Simulation summary

r²SCAN predicts that FeMo₃S₄ (P1̄, No. 2) has a volume of 17.0 Å³ per atom. When it is measured, the volume is 16.79 Å³/atom (diffraction).
r2SCAN+rVV10 gives CsPt (P63/mmc) a volume of 35.6 Å³ per atom.